Computed values

Calculations on cubic SrF2 [Fm-3m, No. 225] with r²SCAN (remark: doubtful) yield a lattice thermal conductivity (κxx + κyy + κzz)/3 at 300 K of 10.06 W/mK and an isotropic average of the lattice thermal conductivity tensor at 300 K in the absence of isotopic disorder of 10.07 W/mK. In the lab, it shows a thermal conductivity of 8.5 W/(m K) (single crystal).

Calculations on Cu2AlGaO4 [P-3m1, No. 164] (1 + 1 superlattice) with r²SCAN yield a lattice thermal conductivity (κxx + κyy + κzz)/3 at 300 K of 38.59 W/mK, a 300 K lattice thermal conductivity (LTC) transverse to the c axis of 32.66 W/mK and an isotropic average of the lattice thermal conductivity tensor at 300 K in the absence of isotopic disorder of 39.23 W/mK.

With PET-OMAD-S+D3(BJ) (machine-learned potential), we obtain for ordered Ge0.5Si0.5O2 [P2_1/c, No. 14] a lattice thermal conductivity (κxx + κyy + κzz)/3 at 300 K of 35.69 W/mK and an isotropic average of the lattice thermal conductivity tensor at 300 K in the absence of isotopic disorder of 37.53 W/mK.

With PET-OMat-S (machine-learned potential), we obtain for ordered Mg0.25Zn0.75O [R-3m, No. 166] a lattice thermal conductivity (κxx + κyy + κzz)/3 at 300 K of 4.063 W/mK, a 300 K lattice thermal conductivity (LTC) transverse to the c axis of 4.635 W/mK, a κph ∥ c at 300 K of 2.919 W/mK and an isotropic average of the lattice thermal conductivity tensor at 300 K in the absence of isotopic disorder of 4.102 W/mK.

Calculations on Be5ZnO6 [P31m, No. 157] with PET-OMat-S (machine-learned potential) yield a lattice thermal conductivity (κxx + κyy + κzz)/3 at 300 K of 36.17 W/mK, a 300 K lattice thermal conductivity (LTC) transverse to the c axis of 35.09 W/mK, a κph ∥ c at 300 K of 38.34 W/mK and an isotropic average of the lattice thermal conductivity tensor at 300 K in the absence of isotopic disorder of 37.44 W/mK.

Calculations on ordered CdAs0.5P1.5 [C2, No. 5] with r²SCAN yield a lattice thermal conductivity (κxx + κyy + κzz)/3 at 300 K of 4.574 W/mK and an isotropic average of the lattice thermal conductivity tensor at 300 K in the absence of isotopic disorder of 4.634 W/mK.

Calculations on HfGeO4 [I4_1/amd, No. 141] with r²SCAN yield a lattice thermal conductivity (κxx + κyy + κzz)/3 at 300 K of 13.32 W/mK, a 300 K lattice thermal conductivity (LTC) transverse to the c axis of 12.71 W/mK, a κph ∥ c at 300 K of 14.55 W/mK and an isotropic average of the lattice thermal conductivity tensor at 300 K in the absence of isotopic disorder of 13.42 W/mK.

Calculations on Ba2ZrSnO6 [Fm-3m] with r²SCAN (remark: doubtful) yield a lattice thermal conductivity (κxx + κyy + κzz)/3 at 300 K of 8.557 W/mK and an isotropic average of the lattice thermal conductivity tensor at 300 K in the absence of isotopic disorder of 8.668 W/mK.

With r²SCAN, we obtain for RbLiZnS2 [I-4m2, No. 119] a lattice thermal conductivity (κxx + κyy + κzz)/3 at 300 K of 2.763 W/mK, a 300 K lattice thermal conductivity (LTC) transverse to the c axis of 3.337 W/mK, a κph ∥ c at 300 K of 1.615 W/mK and an isotropic average of the lattice thermal conductivity tensor at 300 K in the absence of isotopic disorder of 2.814 W/mK.

Calculations on zircon-type LuVO4 [I41/amd] with PET-MAD-S 1.6+D3(BJ) (machine-learned potential) yield a lattice thermal conductivity (κxx + κyy + κzz)/3 at 300 K of 6.744 W/mK, a 300 K lattice thermal conductivity (LTC) transverse to the c axis of 6.011 W/mK, a κph ∥ c at 300 K of 8.210 W/mK and an isotropic average of the lattice thermal conductivity tensor at 300 K in the absence of isotopic disorder of 6.750 W/mK. Experimentally, it has a thermal conductivity of 9.77 W/(m K) (zircon type, along c).

Calculations on cubic BN with GGA-PBEsol yield a lattice thermal conductivity (κxx + κyy + κzz)/3 at 300 K of 858.3 W/mK and an isotropic average of the lattice thermal conductivity tensor at 300 K in the absence of isotopic disorder of 1798 W/mK. In experiments on it, the thermal conductivity is 7.4 W/(cm K) (zinc blende, 300 K, highest experimentally achieved).

With PET-OMAD-S (machine-learned potential), we obtain for chalcopyrite CuGaSe2 a lattice thermal conductivity (κxx + κyy + κzz)/3 at 300 K of 7.539 W/mK, a 300 K lattice thermal conductivity (LTC) transverse to the c axis of 7.374 W/mK, a κph ∥ c at 300 K of 7.869 W/mK and an isotropic average of the lattice thermal conductivity tensor at 300 K in the absence of isotopic disorder of 7.612 W/mK.

Calculations on K2Zn2PAs [P-6m2, No. 187] with r²SCAN (remark: doubtful: two programs disagree under PBEsol) yield a lattice thermal conductivity (κxx + κyy + κzz)/3 at 300 K of 4.126 W/mK, a 300 K lattice thermal conductivity (LTC) transverse to the c axis of 5.585 W/mK and an isotropic average of the lattice thermal conductivity tensor at 300 K in the absence of isotopic disorder of 4.236 W/mK.

Calculations on MgGeN2 [R-3m, No. 166] with PET-OMAD-S (machine-learned potential) yield a lattice thermal conductivity (κxx + κyy + κzz)/3 at 300 K of 20.29 W/mK, a 300 K lattice thermal conductivity (LTC) transverse to the c axis of 21.75 W/mK, a κph ∥ c at 300 K of 17.39 W/mK and an isotropic average of the lattice thermal conductivity tensor at 300 K in the absence of isotopic disorder of 21.50 W/mK.

Calculations on ferroelectric LiNbO3 [R3c] with r²SCAN yield a lattice thermal conductivity (κxx + κyy + κzz)/3 at 300 K of 4.737 W/mK, a 300 K lattice thermal conductivity (LTC) transverse to the c axis of 4.259 W/mK, a κph ∥ c at 300 K of 5.695 W/mK and an isotropic average of the lattice thermal conductivity tensor at 300 K in the absence of isotopic disorder of 4.747 W/mK. In experiments on LiNbO3 (R3c), the thermal conductivity is 4.6 W/(m K), the thermal conductivity is 4.5 W/(m K) (single crystal, in the basal plane, 300 K) and the thermal conductivity is 4.4 W/(m K) (single crystal, along c, 300 K).

With PET-OMAD-S+D3(BJ) (machine-learned potential), we obtain for half-Heusler YPdSb a lattice thermal conductivity (κxx + κyy + κzz)/3 at 300 K of 9.636 W/mK and an isotropic average of the lattice thermal conductivity tensor at 300 K in the absence of isotopic disorder of 9.816 W/mK. In experiments on YPdSb (F-43m), the thermal conductivity is 2.4 W/(m K) (300 K, lattice part).

With PET-MAD-S 1.6 (machine-learned potential), we obtain for α-Li2O (-1% uniaxial strain along [001]) a lattice thermal conductivity (κxx + κyy + κzz)/3 at 300 K of 29.19 W/mK, a 300 K lattice thermal conductivity (LTC) transverse to the c axis of 28.78 W/mK, a κph ∥ c at 300 K of 30.00 W/mK and an isotropic average of the lattice thermal conductivity tensor at 300 K in the absence of isotopic disorder of 30.78 W/mK.

With PET-OMat-S (machine-learned potential), we obtain for CuAgAl2O4 [P-6m2, No. 187] (1 + 1 superlattice) a lattice thermal conductivity (κxx + κyy + κzz)/3 at 300 K of 30.50 W/mK, a 300 K lattice thermal conductivity (LTC) transverse to the c axis of 34.63 W/mK, a κph ∥ c at 300 K of 22.25 W/mK and an isotropic average of the lattice thermal conductivity tensor at 300 K in the absence of isotopic disorder of 30.80 W/mK.

With r²SCAN, we obtain for ordered Mg0.75Cd0.25Se [P-43m, No. 215] a lattice thermal conductivity (κxx + κyy + κzz)/3 at 300 K of 9.337 W/mK and an isotropic average of the lattice thermal conductivity tensor at 300 K in the absence of isotopic disorder of 9.780 W/mK.

Calculations on HgZn7S6Te2 [P3m1] (+2% biaxial strain in the (0001) plane) with PET-OMat-S+D3(BJ) (machine-learned potential) yield a lattice thermal conductivity (κxx + κyy + κzz)/3 at 300 K of 3.016 W/mK, a 300 K lattice thermal conductivity (LTC) transverse to the c axis of 3.752 W/mK, a κph ∥ c at 300 K of 1.545 W/mK and an isotropic average of the lattice thermal conductivity tensor at 300 K in the absence of isotopic disorder of 3.075 W/mK.

With PET-OMAD-S (machine-learned potential), we obtain for InGaAl2N4 [R-3m, No. 166] (at 20 GPa) a lattice thermal conductivity (κxx + κyy + κzz)/3 at 300 K of 18.91 W/mK, a 300 K lattice thermal conductivity (LTC) transverse to the c axis of 21.77 W/mK, a κph ∥ c at 300 K of 13.18 W/mK and an isotropic average of the lattice thermal conductivity tensor at 300 K in the absence of isotopic disorder of 19.02 W/mK.

Calculations on InGaB2N4 [I-42m, No. 121] (at 4.5 GPa) with PET-OMAD-S (machine-learned potential) yield a lattice thermal conductivity (κxx + κyy + κzz)/3 at 300 K of 41.28 W/mK, a 300 K lattice thermal conductivity (LTC) transverse to the c axis of 41.92 W/mK, a κph ∥ c at 300 K of 39.99 W/mK and an isotropic average of the lattice thermal conductivity tensor at 300 K in the absence of isotopic disorder of 42.14 W/mK.

Calculations on Hg3Se2Te [C2] with GGA-PBEsol (remark: doubtful) yield a lattice thermal conductivity (κxx + κyy + κzz)/3 at 300 K of 0.383 W/mK and an isotropic average of the lattice thermal conductivity tensor at 300 K in the absence of isotopic disorder of 0.383 W/mK.

With PET-MAD-S 1.6 (machine-learned potential), we obtain for Mg2SiO4 [I-42d, No. 122] a lattice thermal conductivity (κxx + κyy + κzz)/3 at 300 K of 7.921 W/mK, a 300 K lattice thermal conductivity (LTC) transverse to the c axis of 8.042 W/mK, a κph ∥ c at 300 K of 7.678 W/mK and an isotropic average of the lattice thermal conductivity tensor at 300 K in the absence of isotopic disorder of 7.989 W/mK. When Mg2SiO4 (Pnma) is measured, the thermal conductivity is 0.034 W/(cm K) (ceramic, 298 K, sintered, bulk density 2.8 g/cm3). When Mg2SiO4 (forsterite, Pnma) is measured, the thermal conductivity is 0.034 W/(cm K), or 3.4 W/(m K) (ceramic) and the thermal conductivity is 5.573 W/(m K).